Within r2SCAN, O4Pt2Ra (space group P-1) (remark: the magnetic order is undecided) is found to have a maximum local magnetic moment of 0.24 μB, a saturation magnetisation μ_0M_s of 0.03 T, a Fermi-level spin polarization magnitude of 43 % and an energy gain of the FM state over the most stable alternative spin configuration of 10 meV per magnetic atom. Within r2SCAN+rVV10, CsRbPtC2 (space group P3m1) is found to have a magnetic moment per atom of 0.0 μB per atom. Within r2SCAN+rVV10, from the optical spectrum, AuNaZn (space group Pnma) is found to have a free-carrier plasma frequency ωp of 5.40 eV. AsHfScTe2 (space group R3m) was studied in phonons alone in r2SCAN, at 300 K, where its mean free path of conduction electrons at 300 K with the r2SCAN meta-GGA equals 7.1 nm. Within r2SCAN, H5PdSr2 (space group I4mm) is found to have an atomic volume of 13 Å³ per atom. YMg (space group Fd-3m) was studied in r2SCAN, where its mass density equals 3.36 g/cc, its formation energy with respect to competing phases equals 220 meV/atom, its cohesive energy per atom equals 2.81 eV atom⁻¹ and its D(EF) equals 0.99 per eV per atom. Within PBEsol, B2SZr2 (space group P63/mmc) is found to have an electrical resistivity of a square nanowire 8 nm wide at 300 K of 30.9 uOhm cm. barium aluminate (space group Cm) was studied in PBEsol, where its magnetic moment per atom equals 0.0 μB per atom. Within optB86b-vdW, Bi(NH2)Se (space group Immm) is found to have a magnetic moment per atom of 0.0 μB per atom. AgLi4PaSi3 (space group Pmm2) was studied in r2SCAN, where its maximum local magnetic moment equals 0.71 μB, its saturation magnetisation μ_0M_s equals 0.00 T, its Fermi-level spin polarization magnitude equals 0.0 % and its energy gain of the FM state over the most stable alternative spin configuration equals -29 meV per magnetic atom. GaOs2P (space group P21) (ISPIN = 1) was studied in r2SCAN, where its E_f equals -0.1 eV atom⁻¹. NiTi2W3 (space group P4/mmm) was studied in r2SCAN, where its computed E_gap equals 0.0 eV. CoH6InNa2 (space group Fm-3m) was studied in r2SCAN, where its hole effective mass in the heaviest direction equals 0.04 m₀, its vertical energy spacing from the valence band edge to the next band below equals 1.84 eV, its minimum energy separation to the next conduction band for states near the CBM equals 0.00 eV, its minimum energy spacing between the highest and second-highest valence bands near the band edge equals 1.74 eV and its conduction-band complexity factor equals 88.7. Within r2SCAN+rVV10, metavanadic acid (space group Cc) is found to have a frequency of the lowest-lying optical mode of 69 cm^-1 and a highest Γ-point phonon frequency including LO–TO splitting of 3400 cm^-1. Within r2SCAN, Mo6NaS6Se2 (space group R-3) (ISPIN = 1) is found to have a mass density of 5.44 g/cc, a cohesive energy per atom of 4.66 eV atom⁻¹ and a D(EF) of 0.712 per eV per atom. Within a learned potential, harmonic, on a structure that the potential relaxed and DFT didn't, Cl5CsLi2Na2 (space group Amm2) is found to have a MLIP-predicted lowest ω_opt(Γ) (< 0 if imaginary) of 39 cm^-1, a highest Γ-point phonon frequency without LO-TO splitting (machine-learning potential) of 401 cm^-1, a minimum phonon frequency over cell-doubling q-points with a machine-learned interatomic potential (negative values denote imaginary frequencies) of 17 cm^-1, a MLIP minimum phonon frequency ω_min (negative if imaginary, otherwise 0) of 0 cm^-1, a maximum phonon frequency (machine-learning potential) of 444 cm^-1 and a ⟨ωph⟩ (ML potential) of 163 cm^-1. Within r2SCAN, Li2Mo2N4Zn (space group R3m) is found to have a mass density of 6.30 g/cc and a cohesive energy per atom of 4.50 eV atom⁻¹. B3C4CaN (space group P-6m2) was studied in a calculation of effective masses (r2SCAN on HSE06's structure, without spin-orbit coupling), where its ⟨mh*⟩ equals 0.49 m₀, its m*_DOS,e equals 0.62 m₀, its smallest principal value of the conduction-band effective mass tensor equals 0.40 m₀, its heaviest principal electron mass equals 0.78 m₀, its energy separation to the next conduction band at the CBM equals 1.50 eV and its valence-band DOS effective mass equals 1.20 m₀. IrPTi (space group F-43m) was studied in HSE06, where its computed E_gap equals 1.8 eV. Within PBEsol with the coupling to phonons, TaMoN (space group P4/nmm) is found to have an electronic heat capacity coefficient γel of 2.29 mJ/(mol K²). bismoclite (bismuth oxychloride) (space group P4/nmm) was studied in HSE06, where its atomic volume equals 20 Å³ per atom. As measured, it has a volume of 18.49 Å³/atom (293 K, diffraction). Within r2SCAN+rVV10, germanium arsenide (space group R3m) is found to have a magnetic moment per atom of 0.0 μB per atom. Within r2SCAN, BeMg4O25Si10 (space group Cc) is found to have an atomic volume of 13 Å³ per atom. Within r2SCAN, at 300 K with vibrations, monoclinic barium magnesium disilicate is found to have a r2SCAN volume at 300 K including vibrational effects of 15.11 Å³ per atom.